## PtSnS<sub>2</sub>Se<sub>2</sub> (space group P2/m)
GLLB-SC results
m<sub>e</sub>*: 0.58 m0

## Ca2Si (space group Fm-3m), (111) surface, 16.6 Å film
DFT (PBE) results
remark: doubtful: it includes the strain energy of another functional's geometry
surface energy σ: 0.50 J m⁻²

## TiTaZr<sub>2</sub>Si<sub>8</sub> (space group C222)
DFT (PBEsol) results
density of states N(E) averaged over approximately E<sub>F</sub> ± 0.4 eV: 0.259 states/eV per atom
energy of mixing ΔE<sub>mix</sub> (reference states: ZrTiSi<sub>4</sub> and ZrTaSi<sub>4</sub>, both in space group F222): -5.441 meV per atom

## TaHf<sub>2</sub>Ge<sub>4</sub>Si<sub>2</sub> (space group C222)
DFT (PBE) results
remark: doubtful: it includes the strain energy of another functional's geometry
energy of mixing ΔE<sub>mix</sub> (reference states: Ta<sub>3</sub>Ge<sub>4</sub>Si<sub>2</sub> and Hf<sub>3</sub>Ge<sub>4</sub>Si<sub>2</sub>, both in space group C222): -11.65 meV per atom

## rock-salt TiC (space group Fm-3m), (001) surface, 10.7 Å film
DFT (PBEsol) results
surface energy σ: 1.91 J m⁻²
expt.: TiC (Fm-3m): mean surface energy 1.19 J/m² (face)

## SnFeMn<sub>2</sub> (space group Ama2)
DFT-LDA results
net spin moment: 1.23 μ_B/atom
expt.: SnFeMn2 (alloy, P63/mmc): saturation moment per atom 1.045 μB (5 K, neutron powder diffraction)

## InBNP (space group R3m), (11-20) slab, slab thickness = 6.8 Å
DFT (PBEsol) results
CBM depth below vacuum: 4.29 eV

## zinc-blende AlAs, (110) slab, slab thickness = 14.1 Å
r2SCAN meta-GGA results
CBM depth below vacuum: 4.39 eV
expt.: AlAs (F-43m): electron affinity 3.5 eV (300 K)

## Ti2NbVO8 (space group Cmm2)
DFT (PBEsol) results
E<sub>form</sub>: -2.87 eV per atom

## BN (space group Fmm2), sheet, 4 layers
DFT-LDA results
calculated E<sub>gap</sub>: 3.52 eV
expt.: BN (hexagonal, trilayer, P63/mmc): band gap 6.2 eV (few layers, doped, 3 layers, 4.7 K, scanning tunnelling spectroscopy)

## CuSn4 (space group Ccce), (110) surface, 11.1 Å film
DFT (PBEsol) results
remark: doubtful
density of states N(E) averaged over approximately E<sub>F</sub> ± 0.2 eV: 0.462 states/eV per atom

## α-quartz SiO<sub>2</sub>, (0001) slab, slab thickness = 18.4 Å
DFT (PBE) results
ionisation energy: 8.40 eV
expt.: SiO2 (amorphous): ionisation energy 9.4 eV

## RhGe (space group Pnma)
DFT (PBE) results
lattice parameter a: 5.717 angstrom
unit cell dimension b: 3.345 angstrom
unit-cell parameter c: 6.496 angstrom
density: 9.385 g/cc
mean nearest-neighbour (NN) spacing: 2.494 angstrom
minimum interatomic distance: 2.494 angstrom
expt.: a = 5.704, b = 3.215, c = 6.504 Å (orthorhombic MnP-type, Pnma setting, single crystal X-ray diffraction, on the paper's own axes), density 9.7 g/cm³ (experimental, not X-ray)

## Zr<sub>2</sub>HfN<sub>3</sub> (space group P-6m2)
DFT (PBE) results
density of states N(E) averaged over approximately E<sub>F</sub> ± 0.4 eV: 0.255 states/eV per atom

## SnGeO<sub>4</sub> (space group I4<sub>1</sub>/a), point defect In<sub>Ge</sub>, dopant: In, 25%
DFT (PBE) results
remark: doubtful
unit-cell parameter c: 10.90 angstrom

## Sn<sub>2</sub>S<sub>3</sub>Se (space group Cm), sheet, 2-layer
PBEsol+D3(BJ) results
remark: doubtful
CBM depth below vacuum: 5.21 eV

## Pb<sub>4</sub>Sr<sub>3</sub>Ba (space group Cm)
DFT (PBE) results
density of states N(E) averaged over approximately E<sub>F</sub> ± 0.4 eV: 0.474 states/eV per atom
energy of mixing ΔE<sub>mix</sub> (reference states: BaPb and SrPb, both in space group Cmcm): 5.458 meV per atom

## ZrHfSi<sub>2</sub> (space group Pmc2<sub>1</sub>), (010) slab, slab thickness = 10.5 Å
DFT (PBEsol) results
mean nearest-neighbour (NN) spacing: 2.552 angstrom
film thickness measured between the outermost atomic centers: 9.433 angstrom
minimum interatomic distance: 2.406 angstrom

## WHf<sub>3</sub>O<sub>8</sub> (space group P1)
revTPSS results
remark: doubtful: it includes the strain energy of another functional's geometry
E<sub>form</sub>: -2.98 eV per atom

## GaMn<sub>3</sub> (space group P-6m2)
DFT (PBEsol) results
net spin moment: 0.33 μ_B/atom
expt.: GaMn3 (D0_22, I4/mmm): saturation moment per atom 0.1 μB

## AlGaAsSb (space group Pm)
DFT (PBEsol) results
calculated energy separation between the highest filled and lowest empty states: 0.026 eV

## SnSi<sub>7</sub> (space group P-43m)
GFN1-xTB (tight binding) results
volume per atom: 23.0 Å3/atom

## AlGaNP (space group P3m1)
DFT (PBEsol) results
isotropic shear modulus μ (Hill approximation): 48.65 GPa
modulus of elasticity (Hill average): 127.2 GPa
C<sub>11</sub>: 159.6 GPa
C<sub>12</sub>: 84.34 GPa
C<sub>13</sub>: 64.41 GPa
C<sub>33</sub>: 254.9 GPa

## Al<sub>2</sub>GaYO<sub>6</sub> (space group R3)
revPBE results
volume per atom: 10.6 Å3/atom

## K2PtCl6-type TiRb<sub>2</sub>Cl<sub>6</sub>, (111) slab, slab thickness = 5.9 Å
DFT (PBEsol) results
CBM depth below vacuum: 4.42 eV

## W, (001) film, about 14 Å thick, with molybdenum in place of the outermost tungsten
DFT (PBE) results
density of states N(E) averaged over approximately E<sub>F</sub> ± 0.2 eV: 0.714 states/eV per atom

## Pt<sub>2</sub>GeSi (space group Pmc2<sub>1</sub>)
DFT (PBEsol) results
E<sub>form</sub>: -0.61 eV per atom

## RbCsH<sub>2</sub> (space group R-3m), (11-20) slab, slab thickness = 4.4 Å
DFT (PBE) results
film thickness measured between the outermost atomic centers: 2.305 angstrom
minimum interatomic distance: 2.737 angstrom

## TiZrSeTe<sub>3</sub> (space group Pm), point defect Sb<sub>Te</sub> (site 3 of 6), dopant: Sb, 8.33%
PBE+D3(BJ) results
lattice parameter a: 6.469 angstrom
unit cell dimension b: 3.717 angstrom
unit-cell parameter c: 12.75 angstrom
mean dopant–neighbour distance over the 3 closest atoms: 2.875 angstrom
volume change per atom: -1.038 %

## VTiO<sub>4</sub> (space group Cmmm), (100) slab, slab thickness = 13.0 Å
PW91 results
remark: doubtful: it includes the strain energy of another functional's geometry
surface energy σ: 0.35 J m⁻²

## Zn<sub>4</sub>Cd<sub>4</sub>STe<sub>7</sub> (space group P1), neutral point defect V<sub>Cd</sub> (site 3 of 4), pure-element reservoirs, 32-atom supercell
DFT (PBE) results
E<sub>form</sub>: 2.18 eV

## FeNbTe3 (space group P21/m), sheet, 2 layers
DFT-LDA results
density of states N(E) averaged over approximately E<sub>F</sub> ± 0.2 eV: 0.456 states/eV per atom
spin polarisation near the Fermi level: 10.63 %
largest on-site spin moment: 1.938 μ_B